1. zinc indium selenide [No. 160]: rVV10 V/N 28 Å³/atom [measured: ZnIn2Se4 (I-4): volume = 26.60 Å³/atom (diffraction)]
2. FeRh2In [No. 166], (0001) biaxial strain, ε = -1%: DFT-PBEsol (remark: not the ground state) net magnetic moment μ 0.0 Bohr magnetons per atom
3. Ti2PtPdIn2 [P-6m2]: vdW-DF V/N 19 Å³/atom
4. TiAu2 [No. 139], ε_biax = +2.4% in the (100) plane, all other strains zero: DFT-r2SCAN lowest optical phonon frequency at Γ (imaginary shown as negative) 100.0 cm⁻¹
5. diamond cubic Si [Fd-3m]: DFT-PBEsol mean phonon thermal conductivity κph at a temperature of 300 K 130.5 W m⁻¹ K⁻¹, average lattice thermal conductivity of the isotopically pure crystal at 300 K 136.8 W m⁻¹ K⁻¹ [measured: thermal conductivity = 1.48 W/(cm K) (diamond, 300 K)]
6. Ba2SrPbTe4 [No. 10]: DFT-PBEsol average electronic part of the relative permittivity 7.998, polarization-averaged long-wavelength refractive index 2.828
7. Y2ZrZn3 [C2/m]: DFT-r2SCAN V/N 21 Å³/atom
8. ScMoN3 [No. 40]: DFT-PBEsol calculated band gap 0.7 eV
9. Hg3Sb2Cl2 [P-1]: HSE06+D3(BJ) V/N 31 Å³/atom
10. Hf2ZnGa [No. 38]: DFT-r2SCAN cell parameter a 4.052 Å, b 3.374 Å, length of lattice vector c 10.64 Å, density 11.23 g/cc, avg. NN distance rNN 2.667 Å
11. Ti3Ni2Zn3 [No. 189]: MACE-MPA-0 (machine-learned potential) bulk modulus K 115 GPa
12. Au4BC [No. 123]: HISS (remark: without LO-TO splitting) highest-frequency Γ mode without LO–TO splitting 245 cm⁻¹
13. Sr2AuGa3 [No. 187]: DFT-r2SCAN calculated band gap 0.0 eV
14. barium thioaluminate [No. 97]: DFT-PBEsol formation energy from the elements -1.5 eV/atom
15. ZnCd2Al3Bi3Se3 [No. 8]: DFT-r2SCAN density 5.816 g/cc, avg. NN distance rNN 2.563 Å, cell parameter a 7.592 Å, b 13.16 Å, length of lattice vector c 7.496 Å, conventional unit cell angle β 109.7 deg
16. AlB2-type HfB2 [P6/mmm], +3% uniaxial strain along [11-20], other dimensions held: DFT-HSE06 (remark: without LO-TO splitting) highest-frequency Γ mode without LO–TO splitting 818 cm⁻¹
17. MgZrIrIn [No. 216], (001) biaxial strain, ε = +3%: DFT (LDA) V/N 17 Å³/atom
18. K2Li2ZrTe4 [No. 21]: PET-OMat-S+D3(BJ) (machine-learned potential) formation energy from the elements -1.0 eV/atom
19. In3GaP3Sb [No. 160], uniaxial strain ∥ [1-100]: -3%: PET-OMat-S (machine-learned potential) lowest optical phonon frequency at Γ (imaginary shown as negative) 36.20 cm⁻¹
20. Mg3ZnSi2O8 [P-3m1]: r²SCAN+rVV10 V/N 10 Å³/atom
21. BaPBiO6 [No. 149]: DFT-r2SCAN average electron effective mass 0.51 m_0
22. Sr2CaAu [No. 38]: DFT-HSE06 calculated band gap 0.0 eV
23. Li2BaS2 [P-3m1]: DFT (LDA) V/N 21 Å³/atom
24. Ca2PtAu [No. 123]: WC (remark: doubtful) electronic density of states near the Fermi level (within about 0.2 eV) 0.409 states/eV per atom